First-principles data

When PuRu₃B₂ (P6/mmm) is calculated with AM05, the theoretical electronic band gap is 0.00 eV. We ran vdW-DF-cx on Li₂Sn₃SiTe₆ (C2/m) (remark: doubtful: it includes the strain energy of another functional's geometry) and found that its ΔEf is -0.40 eV atom⁻¹. We ran r2SCAN on KBr3 (R-3m) and found that its volume is 47.0 Å^3/atom. We ran r2SCAN on MgZnMo₂N₄ (P3̄m1) and found that its average electron effective mass is 0.71 m0. We ran rSCAN on Cr₃B₄ (Immm) and found that its electronic DOS in a window of about ±0.2 eV centered on the Fermi energy is 0.609 states/eV per atom. We ran r2SCAN on Rh3Ni3Ru2Al8 (P4/mmm) (+0.5% biaxial strain in the (001) plane) and found that its strain perpendicular to the (001) plane is -0.405 %. When Sc₆TeO₄ (C2/m) is calculated with MACE-MPA-0 (machine-learned potential) (remark: without LO-TO splitting), the highest-frequency Γ mode without LO–TO splitting is 359 cm^-1. When Ag2CdZn3Ga2S8 (P1) (+3% uniaxial strain along [010]) is calculated with r2SCAN, the average electron effective mass is 0.18 m0. When ScInAl₂N₄ (Cmmm) (at 6 GPa) is calculated with HSE06, the maximum first-shell bond length around aluminum is 2.161 Å and the relative volume change is -2.437 %. When SrPbO₃ (R3̄c) is calculated with PBEsol, the volume is 14.8 Å^3/atom. In the lab, SrPbO3 (Pnma) shows a volume of 14.54 Å³/atom (diffraction). We ran r2SCAN on Na₃AsS₄ (I4̄2m) and found that its theoretical smallest direct gap is 2.739 eV. When MoC (F-43m) is calculated with MS2, the ΔEf is 0.60 eV atom⁻¹. Experimentally, MoC (phase not stated) has a formation enthalpy of -28.5 kJ/mol (298.15 K).